Simulation summary

NbMoSSe3 in P3m1; rVV10; mean atomic volume: 21 Å³/atom
α-SrSiO3 in C2/c, +1.2% biaxial strain in the (001) plane; HSE06; calculated band-gap energy: 6.4 eV
CsRbHOCl in #1, -0.75% (001) biaxial strain; HISS; calculated lowest direct bandgap: 5.648 eV; elastic strain energy: 0.366 meV per atom; direction-averaged in-plane stress σip (positive for tension): -0.272 GPa
Mg2NbAu3 in P4/mmm; r2SCAN; lattice constant a: 3.045 Å; c lattice constant: 11.26 Å; theoretical density: 11.66 g/cm^3; mean nearest-neighbour distance: 2.846 Å; mean Au–neighbor distance (12 nearest neighbors): 2.919 Å
Ca6SnO8 in #225, pressurized to 3 GPa; mTASK; calculated lowest direct bandgap: 5.770 eV
MgZnO2 in #141; HSE06+BSE; BSE refractive index at 589 nm: 1.977
ScPtPd2 in #123; HSEsol+SOC (remark: without LO-TO splitting); top zone-centre optical mode: 220 cm⁻¹
ReB in #62; PBEsol; mean atomic volume: 10 Å³/atom
MgZn4SSe4 in #160; PET-OMat-S (machine-learned potential); mean atomic volume: 24 Å³/atom
AuPS2 in #6, +2% (100) biaxial strain; vdW-DF2 (remark: without LO-TO splitting); top zone-centre optical mode: 514 cm⁻¹
Ga2Al4P3N3 in #156; r2SCAN; lowest q = 0 optical phonon frequency ν_opt (minus sign if imaginary): 58.87 cm⁻¹
BaSrLaNbO6 in #8; r2SCAN; mean Ba–neighbor distance (5 nearest neighbors): 2.748 Å; mean Sr–neighbor distance (5 nearest neighbors): 2.585 Å
TlSnGaF6 in P3; WC; electron effective mass: 0.73 m₀
TaVO5 in #2; r2SCAN (remark: without LO-TO splitting); top zone-centre optical mode: 958 cm⁻¹
AgCuTl2S4 in #121, +3.6% (001) biaxial strain; PBEsol; mean atomic volume: 24 Å³/atom
MgZn4Se5 in #119; TPSSh; calculated lowest direct bandgap: 2.297 eV
Ba2SrCaS4 in #10, ε_[100] = +0.75%, uniaxial; PBEsol; lowest q = 0 optical phonon frequency ν_opt (minus sign if imaginary): 68.70 cm⁻¹
CdHg3O4 in #6, -1% (010) biaxial strain; BEEF-vdW; mean atomic volume: 17 Å³/atom
La2CoNiSe6 in R-3; PBEsol; elastic stiffness coefficient c33: 107.6 GPa; elastic stiffness coefficient c44: 16.81 GPa; Poisson's ratio (Voigt–Reuss–Hill average): 0.403; polycrystalline longitudinal elastic wave velocity vl: 4.075 km s⁻¹; transverse acoustic velocity vT in polycrystalline form: 1.641 km s⁻¹; Debye temperature (elastic): 202.2 K
W2Mo2SeS7 in #1; r2SCAN+D3(BJ) (remark: doubtful); electron effective mass: 0.75 m₀
wurtzite CdSe in P63mc; HISS; calculated band-gap energy: 1.9 eV; vs lab value: band gap 1.73 eV (wurtzite)
BaPdO3 in #182, fixed CaPdO3 cell; HSE06; calculated lowest direct bandgap: 3.548 eV
GaIn3As4 in #164; HSE06; mean atomic volume: 22 Å³/atom
Y4SiGe3 in Cm; WC (remark: doubtful: it includes the strain energy of another functional's geometry); mixing enthalpy with respect to Cmcm YSi and Cmcm YGe: 4.437 meV per atom
C4SiGe5 in Cm; PET-OMat-S (machine-learned potential) (remark: without LO-TO splitting); top zone-centre optical mode: 964 cm⁻¹
rhombohedral Ba2BiSbO6, (0001) in-plane biaxial strain of +2%, no out-of-plane cell relaxation; r2SCAN; mean nearest-neighbour distance: 2.215 Å
BeC2 in P42/mnm; HSE06; calculated band-gap energy: 2.7 eV
Heusler TiCo2Ga, +3% (001) biaxial strain; LDA; net magnetic moment μ: 0.1 μ_B/atom; vs lab value: unstrained TiCo2Ga (Fm-3m): saturation moment per atom 0.1875 μB
TaMo2 in #123; EAM (force field) (remark: without LO-TO splitting); top zone-centre optical mode: 219 cm⁻¹
LuWO4 in P2/c, at 5 GPa; PBEsol; lowest q = 0 optical phonon frequency ν_opt (minus sign if imaginary): 90.56 cm⁻¹
HfSnS2 in #166; r2SCAN (remark: without LO-TO splitting); top zone-centre optical mode: 350 cm⁻¹
ZrVCo in Imma; WC (remark: doubtful: it includes the strain energy of another functional's geometry); formation energy: -0.3 eV/atom